Computed values

| compound | space group | system | functional | remark | result | experiment |
|---|---|---|---|---|---|---|
| TiS | P6_3/mmc | - | GGA-PBEsol | - | lattice constant a 3.207 Å; c 6.407 Å; ρ_calc 4.651 g/cm³; ⟨d_NN⟩ 2.448 Å | a = 3.305, c = 6.36 Å, density = 4.57 g/cm³ (x-ray) |
| ordered Hg0.25Zn0.75Te | P-43m | - | Stillinger-Weber (force field) | - | minimum optical phonon frequency ω_min at the Γ point (imaginary modes negative) 65.76 cm-1 | - |
| Al8P5Sb3 | Pm | +2.25% biaxial strain in the (010) plane, other dimensions held | PBEsol+D3 | - | calculated direct band gap 0.388 eV | - |
| Ca4Po3Te | Pm-3m | under biaxial strain of +1.2% in the (001) plane | r²SCAN | - | energy relative to the unstrained structure 2.700 meV/atom; average in-plane stress (tensile positive) 1.015 GPa | - |
| Hf2TaNbGe2 | Immm | - | mBEEF | - | mean atomic volume 17.7 Å³/atom | - |
| Cs2PbCl2At2 | I4/mmm | under an applied pressure of 3 GPa | HSE12s | - | calculated direct band gap 2.685 eV | - |
| Rb2CaCd2O4 | C2/m | - | r²SCAN | - | minimum optical phonon frequency ω_min at the Γ point (imaginary modes negative) 68.87 cm-1; orientationally averaged electronic relative permittivity ε_r,∞ 3.594; static refractive index n(0) averaged over directions 1.896 | - |
| TiNi2Si2 | I4/mmm | - | PET-OMat-S (machine-learned potential) | - | formation energy from the elements -0.63 eV atom⁻¹ | - |
| MgRuO4Cl | C2/m | - | GGA-PBEsol | - | mean atomic volume 17.6 Å³/atom | - |
| Pd2Cu2Zn | I4/mmm | - | WC | - | electronic density of states near the Fermi level (within about 0.2 eV) 0.252 states/eV per atom | - |
| Y3AuZn2 | P4/mmm | - | GGA-PBEsol | - | c33 106.7 GPa; c44 43.43 GPa; isotropically averaged Drude plasma energy 3.431 eV; Drude plasma frequency for light polarized in the basal plane 3.654 eV; Drude plasma energy ħω_p along the c axis 2.934 eV; direction-averaged ρλ 15.28 10⁻¹⁶ Ω m² | - |
| Pb2HgSnTe4 | P4mm | - | PET-OMat-S (machine-learned potential) | - | mean atomic volume 33.4 Å³/atom | - |
| Cd3ZnTe2S2 | Pmm2 | - | TASK | - | harmonic mean of the directional hole effective masses 0.349 m₀ | - |
| Ba2Sb2Se5 | P2_1/c | - | DD-PBE0 | - | calculated direct band gap 1.920 eV | - |
| Mo4MgGeC2 | P-6m2 | - | LDA | - | electronic density of states near the Fermi level (within about 0.2 eV) 0.493 states/eV per atom | - |
| SnPbGeCSi8 | P1 | - | AM05 | - | electronic density of states near the Fermi level (within about 0.4 eV) 0.132 states/eV per atom | - |
| Cu2MnSiSe2Te2 | Fmm2 | - | revTPSS | - | largest atomic spin magnetic moment 4.239 μ_B | - |
| Nb3W | Pm-3n | - | r²SCAN | - | mean atomic volume 17.8 Å³/atom | - |
| ZnAu | R-3m | 4 + 4 superlattice | GGA-PBEsol | - | electronic density of states near the Fermi level (within about 0.4 eV) 0.289 states/eV per atom | - |
| MoAu2Cu | P4mm | - | MS-PBEl | doubtful: it includes the strain energy of another functional's geometry | formation energy from the elements 0.10 eV atom⁻¹ | - |
| Cs2Na2HgP2 | R-3m | - | DD-PBE0 | - | calculated VBM–CBM gap 1.90 eV | - |
| ReFeB2 | Amm2 | in the MnFeB2 lattice | HSE | - | electronic density of states near the Fermi level (within about 0.2 eV) 0.321 states/eV per atom; spin polarisation of the electronic states near the Fermi level -1.11 %; largest atomic spin magnetic moment 2.637 μ_B | - |
| HfTi3Ga4Sb4 | I4mm | - | GGA-PBEsol | - | minimum optical phonon frequency ω_min at the Γ point (imaginary modes negative) 66.07 cm-1 | - |
| TiSnO4 | I-4m2 | under biaxial strain of +3% in the (001) plane | mBEEF | - | energy relative to the unstrained structure 17.76 meV/atom; average in-plane stress (tensile positive) 7.766 GPa | - |
| ordered Cd0.75Zn0.25Se | I-42m | - | HSE | - | mean atomic volume 27.4 Å³/atom | - |
| ordered AlAs0.8Sb0.2 | I-4m2 | - | GGA-PBEsol | without LO-TO splitting | top zone-centre optical mode 374 cm-1 | - |
| Sr2MoWO8 | I-4 | - | PET-OMat-S (machine-learned potential) | - | Voigt–Reuss–Hill shear modulus 28.92 GPa; VRH Young's modulus 75.21 GPa; maximum zone-centre phonon frequency ω_max of the modelled cell 865.9 cm-1; ΔH_mix relative to SrWO4 (I41/a) and SrMoO4 (I41/a) 0.501 meV/atom; Poisson's ratio (Hill) 0.300; polycrystalline longitudinal sound velocity 4.376 km/s | - |
| P2Te2S | R-3m | - | HSE06+D3(BJ) | doubtful | calculated direct band gap 0.939 eV | - |
| Ge5SSe3Te | R3m | under an applied pressure of 3 GPa | GGA-PBEsol | without LO-TO splitting | top zone-centre optical mode 242 cm-1 | - |
| ZnCdSn3O8 | Cm | - | GGA-PBEsol | doubtful | harmonic mean of the directional hole effective masses 2.153 m₀ | - |
| ZrSnPtS6 | P3m1 | - | optPBE-vdW | - | minimum optical phonon frequency ω_min at the Γ point (imaginary modes negative) 19.09 cm-1 | - |
| Rb3ReO4 | I-42m | in the Cs3ReO4 lattice | r²SCAN | without LO-TO splitting | top zone-centre optical mode 830 cm-1 | - |